Computed values

With vdW-DF-cx, we obtain for PbSrHfSnO₆ in Pmmm (under an applied pressure of 12 GPa) an electron band mass of 0.50 mₑ.
With GGA-PBEsol, we obtain for Al₇N₂P₃As₂ in Cm a formation enthalpy of -0.6 eV atom⁻¹.
Calculations on Hf₃ZrO₈ (hafnium zirconium oxide) in P-4m2 (-1.2% isotropic strain within the (001) plane) with GGA-PBE yield a unit-cell edge length a of 3.554 Å, a lattice constant c of 10.54 Å, a ρ of 9.413 g/cm^3, a mean nearest-neighbor separation of 2.056 Å, a shortest center-to-vertex distance in the Hf coordination polyhedron of 2.053 Å and a strain perpendicular to the (001) plane of 0.543 %.
With GGA-PBE, we obtain for the Pt-Bi compound PtBi₂ in P-3m1 an atomic volume of 28 A^3/atom. Measurements on PtBi2 (Pa-3) find a volume of 25.09 Å³/atom (diffraction).
Calculations on AlNbO₄ (aluminum niobium oxide) in P2₁/c with GGA-PBE yield a direction-averaged hole mass m_h (harmonic mean) of 1.573 mₑ.
Calculations on sinoite (Si₂N₂O) (ε = +2% along [001], all other strain components zero) with GGA-PBEsol yield an electron band mass of 0.45 mₑ.
Calculations on KLaSn2O6 in P4/mmm (+3% uniaxial strain along [001]) with SevenNet-l3i5+D3(BJ) (machine-learned potential) yield an atomic volume of 14 A^3/atom.
Calculations on the Hf-V compound Hf₇V in P-6m2 (-1% isotropic strain within the (0001) plane) with GGA-PBEsol (remark: doubtful: the average over energy may be far from the value at the Fermi level itself, and can even change the other way) yield a DOS near E_F (about ±0.2 eV) of 1.213 states/eV per atom.
With GFN1-xTB (tight binding), we obtain for Co₄NiSi₁₀ (cobalt nickel silicide) in Immm (under an applied pressure of 2 GPa) an atomic volume of 14 A^3/atom.
With r²SCAN, we obtain for W₂GeSiO₈ in P3m1 (remark: doubtful) a DOS near E_F (about ±0.4 eV) of 0.241 states/eV per atom.
With SevenNet-l3i5 (machine-learned potential), we obtain for Ti₃VSi₈ (titanium vanadium silicide) in C222 an atomic volume of 14 A^3/atom.
With GGA-PBEsol, we obtain for BaSrZrSnO6 in F-43m an atomic volume of 14 A^3/atom.
With PBE+D3, we obtain for ilmenite ZnSnO₃ (remark: doubtful: it includes the strain energy of another functional's geometry) a formation enthalpy of -1.6 eV atom⁻¹.
Calculations on the Na-Mn-Bi compound NaMnBi in P4/nmm with PET-OMat-S (machine-learned potential) yield an atomic volume of 27 A^3/atom.
Calculations on the Ca-Hf-Ni compound CaHfNi₁₀ in P6/mmm with PET-OMat-S (machine-learned potential) yield a lowest zone-center optical phonon frequency (negative if imaginary) of 56.90 cm-1.
Calculations on Cd2HgTe3 in P3m1 with PBE0 yield a computed lowest direct band-gap energy E_dir of 1.393 eV.
Calculations on RuFe₃C₄ (ruthenium iron carbide) in R3 with PET-OMat-S (machine-learned potential) yield an atomic volume of 9 A^3/atom.
With PET-OMat-S (machine-learned potential), we obtain for Ti3NbCo12 in Cmmm (-1.5% biaxial strain in the (010) plane) a total energy per atom referenced to zero strain of 6.373 meV/atom and a ⟨σ_∥⟩ (tension positive) of -5.943 GPa.
Calculations on AlTaO₄ (aluminum tantalum oxide) in I4₁/a with GGA-PBEsol yield a formation enthalpy of -3.0 eV atom⁻¹.
Calculations on CaGe₂SiS₅ in Cm with rSCAN yield a direction-averaged hole mass m_h (harmonic mean) of 0.446 mₑ.
Calculations on fluorite-type CoSi₂ (under uniaxial strain of -1% in the [111] direction) with SevenNet-0 (machine-learned potential) yield an atomic volume of 13 A^3/atom. In experiments on unstrained CoSi2 (Fm-3m), the volume is 12.87 Å³/atom (diffraction).
With GGA-PBEsol, we obtain for LaScO₃ (lanthanum scandium oxide) in P3m1 a computed electronic band gap of 3.6 eV. In the lab, LaScO3 (Pnma) shows a band gap of 6.0 eV (onset of optical conductivity).
With GGA-PBE, we obtain for K₆NbVSe₈ (potassium niobium vanadium selenide) in R3 a direction-averaged hole mass m_h (harmonic mean) of 1.204 mₑ.
With GGA-PBEsol, we obtain for Li₃Fe₃TeO₈ in R-3m (under uniaxial strain of +0.8% in the [0001] direction) a unit-cell edge length a of 6.036 Å, a lattice constant c of 14.78 Å, a ρ of 4.742 g/cm^3, a mean nearest-neighbor separation of 2.029 Å, a shortest center-to-vertex distance in the Li coordination polyhedron of 2.157 Å and a maximum distance from Li to its first-shell neighbors of 2.219 Å.